Computed values

Task: estimate the PBEsol result for orthorhombic Ba2CaNi3Sn3Ge6 (space group Fmm2).
Answer: volume 21 Å³ per atom

Q: What does PET-OMat-S (machine-learned potential) give for Ta4NiPt3Si4 (space group P-43m)?
A: The volume is 17 Å³ per atom.

Task: estimate the r2SCAN result for monoclinic BaNiGa2 (space group P21/m).
Answer: volume 22 Å³ per atom

Task: estimate the PET-OMAD-S (machine-learned potential) result for tetragonal Ag2HgGeS4 (space group I-4).
Answer: volume 22 Å³ per atom

Q: What does PET-MAD-S 1.6 (machine-learned potential) give for Pb3Sn2S3Se2 (space group Cm)?
A: The volume is 27 Å³ per atom.

Task: estimate the rigid-ion Morse (force field) result for ScAlO3 perovskite (space group Pnma).
Answer: volume 9 Å³ per atom
Experimentally, it has a volume of 9.30 Å³/atom (diffraction).

Q: What does PET-MAD-S 1.6 (machine-learned potential) give for SrPbSe2 (space group P4/mmm)?
A: The volume is 30 Å³ per atom.

Q: What does SCAN+rVV10 give for Ti2NbMo5 (space group I4/mmm)?
A: The volume is 16 Å³ per atom.

Q: What does PBEsol give for rhombohedral CoPd3 (space group R-3m)?
A: The volume is 14 Å³ per atom.

Task: estimate the SevenNet-l3i5 (machine-learned potential) result for CaMg3La2Pt4 (space group C222).
Answer: volume 22 Å³ per atom

Task: estimate the PBEsol result for cubic Sb4SiS8 (space group F-43m).
Answer: volume 25 Å³ per atom

Task: estimate the PBEsol result for hexagonal Mg4Pd2GaAl (space group P-6m2).
Answer: volume 18 Å³ per atom

Task: estimate the HSE06+D3 result for monoclinic Sb2SeTe2 (space group P2/m).
Answer: volume 31 Å³ per atom
Measurements on Sb2SeTe2 (R-3m) find a volume of 30.32 Å³/atom (302 K, diffraction).

Q: What does PET-OMAD-S (machine-learned potential) give for orthorhombic Zr2PtPdAl2 (space group Amm2)?
A: The volume is 17 Å³ per atom.

Q: What does r2SCAN give for HfPtPd2 (space group I4/mmm)?
A: The volume is 16 Å³ per atom.

Q: What does HSE06 give for orthorhombic Ni5AgAu2In16 (space group I222)?
A: The volume is 20 Å³ per atom.